Simulation summary

Calculations on the neutral Se self-interstitial in ordered PbS0.25Se0.75 (No. 25) (32-atom host supercell) with rVV10 yield a computed largest energy gap near the Fermi level of 0.271 eV and a computed gap between the highest occupied and lowest unoccupied levels of 0.271 eV. Calculations on a substitutional Sb impurity at the Se site (next to 1 Cd, 1 Mg and 2 Zn) in ordered Mg0.25Cd0.25Zn0.5Se (No. 8) (1-in-16 replacement) with RS-DDH (remark: doubtful) yield a computed largest energy gap near the Fermi level of 1.037 eV. Calculations on a substitutional Br impurity at the S site (8-fold site) in Rb6HgS4 (rubidium mercury sulfide) (No. 186) (1-in-16 replacement) with HSE06 yield a computed largest energy gap near the Fermi level of 2.167 eV and a maximum site-projected spin moment of 0.026 μB. Calculations on wurtzite ZnTe (P63mc) with SCAN+rVV10 yield a computed largest energy gap near the Fermi level of 1.668 eV and a computed gap between the highest occupied and lowest unoccupied levels of 1.668 eV. Measurements on ZnTe (P63mc) find a band gap of 2.3 eV (nanostructure, micro-photoluminescence of single nanowires at room temperature).